| Crystal | Symmetry | System | Functional | Remark | Result | experiment |
|---|---|---|---|---|---|---|
| cubic double perovskite Sr₂CrNbO₆ | - | spins alternating (001) planes | DFT (r2SCAN) | - | cell volume per atom 12.3 A^3/atom | - |
| LiZnCdGaSe₄ | I-4 | +0.75% biaxial strain in the (110) plane | hybrid DFT (HSE06) | - | average electron effective mass 0.17 m0 | - |
| HgPb₃Se₂Te₂ | Cmmm | +2.4% biaxial strain in the (010) plane, other dimensions held | DFT (PBEsol) | doubtful | E_strained − E_unstrained 14.04 meV/atom | - |
| Al₇As₄Sb₃ | R3 | - | DFT (r2SCAN) | - | calculated energy gap 1.60 eV | Al7As4Sb3 (alloy, F-43m): band gap 1.64 eV (film, photocurrent spectrum) |
| Hf₃Zr₃CoBi₂ | P-62m | - | DFT (r2SCAN) | - | cell volume per atom 21.6 A^3/atom | - |
| NaBiTi₂O₆ | C2/m | - | MACE-MPA-0 (machine-learned potential) | - | E_f -2.57 eV per atom | - |
| Zr2Pt2Se5Te3 | P3m1 | - | r2SCAN+D3(BJ) | - | DOS within ~0.4 eV of EF 0.285 states/eV per atom | - |
| Ca₈Ni₃Pt | Pm | -2.4% uniaxial strain along [001], other dimensions held | DFT (PBEsol) | - | DOS within ~0.4 eV of EF 0.716 states/eV per atom; E_strained − E_unstrained 2.559 meV/atom; σ (uniaxial, tension positive) -1.145 GPa | - |
| Tl2MnSiS4 | I-42m | - | DFT (r2SCAN) | doubtful | directionally averaged hole effective mass (harmonic mean) 2.292 m0 | - |
| ScAgSe₂ | P3m1 | - | DD-RSH-CAM+SOC | - | calculated energy gap 2.24 eV | - |
| Sr₄Bi₂O | I4/mmm | - | hybrid DFT (HSE06) | - | calculated Eg^dir 1.643 eV | - |
| GeS | F-43m | - | rev-vdW-DF2 | - | E − E_rocksalt 325.0 meV/atom | - |